First-principles data

At the DFT-HSE06 level, Mg2Si5N8 [Cc] shows a calculated band-gap energy of 4.69 eV.

In experiments on Tm4Ni2InGe4 (C2/m), the volume is 19.06 Å³/atom (293 K, diffraction). According to DFT-r2SCAN, Tm4Ni2InGe4 (thulium nickel indium germanide) [C2/m] has a cell volume per atom of 19.0 Å³/atom.

At the DFT-r2SCAN level, Ca3Pd4P4 (calcium palladium phosphide) [Immm] shows a Bader partial charge averaged over Ca sites of 1.44 e, a Bader partial charge averaged over Pd sites of -0.42 e and a Bader partial charge averaged over P sites of -0.65 e.

According to DFT-r2SCAN, YCuAs2 [I4/mmm] has a zz component of the Y electric-field-gradient tensor in its principal axis system of 2.03 ×10²¹ V/m², an Y quadrupolar asymmetry parameter ηQ of 0.00, a zz component of the Cu electric-field-gradient tensor in its principal axis system of 0.83 ×10²¹ V/m², a Cu quadrupolar asymmetry parameter ηQ of 0.00, a Cu NQCC (absolute value) of 4.42 MHz and a Cu NQR frequency ν_NQR (highest line) of 2.21 MHz.

At the r²SCAN + spin-orbit coupling level, C19H17NaO19Zn3 [P1] shows a valence-band spin splitting Δv of 0.00 meV and a CB spin splitting of 0.00 meV.

According to r²SCAN+rVV10, C17H13F4NO [P-1] has an energy separation ΔE to the next valence band of 0.12 eV.

According to DFT-r2SCAN, Heusler LuPd2In [Fm-3m] has a Bader partial charge averaged over Lu sites of 1.69 e, a Bader partial charge averaged over Pd sites of -0.98 e and a Bader partial charge averaged over In sites of 0.27 e.

According to r²SCAN+rVV10, Rb2RhBr2Cl4 [I4/mmm] has a colour parameter L* of 47, a CIELAB a* of 0.00, a yellowness (b*) of -14 and a CIELAB chroma C* of 14.

According to DFT-r2SCAN, MgPd2Si2 (magnesium palladium silicide) [Fmmm] has a reflectance at 450 nm of 55 %, a reflectance at 550 nm of 66 %, a reflectance at 633 nm of 64 % and a reflectance at 650 nm of 62 %.

At the DFT-r2SCAN level, La2Mo2Si2C [C2/m] shows a colour parameter L* of 75, a CIELAB a* of 0.00, a yellowness (b*) of 2 and a CIELAB chroma C* of 2.

At the DFT-HSE06 level, NaAgAl2S4 (sodium silver aluminum sulfide) [I-42m] shows a calculated direct band gap of 3.30 eV and a calculated band gap including spin-orbit coupling of 3.21 eV.

According to r²SCAN+U shifted to the HSE06 gap, double perovskite Ca2MnWO6 has a n∞ of 2.14, a high-frequency dielectric constant of 4.60, a refractive index at 589 nm of 2.24, a birefringence in the long-wavelength limit of 0.026, a Δn at 589 nm of 0.032 and an Abbe no. of 14.

At the r²SCAN+rVV10 level, Ca2AtBr3 [R-3m] shows an energy separation ΔE to the next valence band of 0.02 eV.

According to DFT-r2SCAN, the Zr-Fe-Rh compound Zr2Fe3Rh [P6_3/mmc] has a zz component of the Zr electric-field-gradient tensor in its principal axis system of -0.23 ×10²¹ V/m², a Zr quadrupolar asymmetry parameter ηQ of 0.00, a Zr NQCC (absolute value) of 0.960 MHz, a Zr NQR frequency ν_NQR (highest line) of 0.288 MHz, a zz component of the Fe electric-field-gradient tensor in its principal axis system of -3.27 ×10²¹ V/m² and a Fe quadrupolar asymmetry parameter ηQ of 0.37.

At the DFT-r2SCAN level, the Th-Zn compound ThZn4 [I4/mmm] shows an average volume of thorium atoms by Bader partitioning of 24.1 Å3 and an average volume of zinc atoms by Bader partitioning of 17.1 Å3.

According to DFT-HSE06, NdPmBr3 (neodymium promethium bromide) [C2/m] (remark: 4f levels left out) has a calculated band-gap energy of 0.95 eV.